Computed values

Calculations on Rb3LiTh2S6 in C2/m with r2SCAN+rVV10 yield an electron band mass of 0.90 mₑ.

With r2SCAN+U, we obtain for BaLaCoNbO6 in P1, triclinic an electron band mass of 2.90 mₑ.

With r2SCAN+rVV10, we obtain for Bi2Sn3Se6 in R-3m, rhombohedral an electron band mass of 0.22 mₑ.

With r2SCAN+rVV10, we obtain for Na3Sr3AlP4 in P6_3mc, hexagonal an electron band mass of 0.37 mₑ.

Calculations on Cs2BaHgF6 in Fm-3m, cubic with r²SCAN yield an electron band mass of 0.69 mₑ.

With r2SCAN+rVV10, we obtain for Rb3TbHo2Se6 in C2/m an electron band mass of 0.51 mₑ.

With r²SCAN, we obtain for K2ZnPu3O12 in P-1 an electron band mass of 7.20 mₑ.

With r2SCAN+rVV10, we obtain for CaLaCuSe3 in Pnma, orthorhombic an electron band mass of 1.00 mₑ.

Calculations on Fe3Si2O8 in P21/c with r2SCAN+U yield an electron band mass of 21.00 mₑ.

With r²SCAN, we obtain for BaSnO3 in C2/c an electron band mass of 0.45 mₑ. As measured, BaSnO3 (cubic perovskite, Pm-3m) has an electron mass of 0.19 m_e (doped, film, 300 K, FTIR free carrier absorption with Hall carrier concentration).

With r²SCAN, we obtain for Rb3BiPu2O9 in P3m1 an electron band mass of 6.00 mₑ.

With r2SCAN+rVV10, we obtain for HgNpCl3 in P-1 an electron band mass of 25.00 mₑ.

With r2SCAN+rVV10, we obtain for ordered Mg0.2Hg0.4Cd0.4Te in I-4m2, tetragonal an electron band mass of 0.08 mₑ.

Calculations on SrGa4O7 in C2/c with r²SCAN yield an electron band mass of 0.38 mₑ.

With r2SCAN+rVV10, we obtain for Ba2NpSnS6 in P21/c an electron band mass of 3.80 mₑ.

Calculations on CsGaSiO4 in P6_3, hexagonal with r²SCAN yield an electron band mass of 0.45 mₑ.

With r2SCAN+rVV10, we obtain for gold(I) iodide in P4_2/ncm, tetragonal an electron band mass of 0.48 mₑ.

With r2SCAN+U, we obtain for TiVO4 in P1, triclinic an electron band mass of 2.80 mₑ.

Calculations on SrSnF6 in P312 with r²SCAN yield an electron band mass of 0.71 mₑ.

Calculations on ordered Cs0.5Rb0.5ReO4 in R-3m, rhombohedral with r²SCAN yield an electron band mass of 5.50 mₑ.

With r2SCAN+rVV10, we obtain for C22H22N2O6 in P-1 an electron band mass of 5.70 mₑ.

With r2SCAN+rVV10, we obtain for BaSbO2I in Cmcm, orthorhombic an electron band mass of 0.72 mₑ.

Calculations on Cs2AgNp3S8 in P1, triclinic with r2SCAN+rVV10 yield an electron band mass of 4.50 mₑ.

Calculations on Ba2Ca2Bi2Se in I4/mmm, tetragonal with r2SCAN+rVV10 yield an electron band mass of 0.27 mₑ.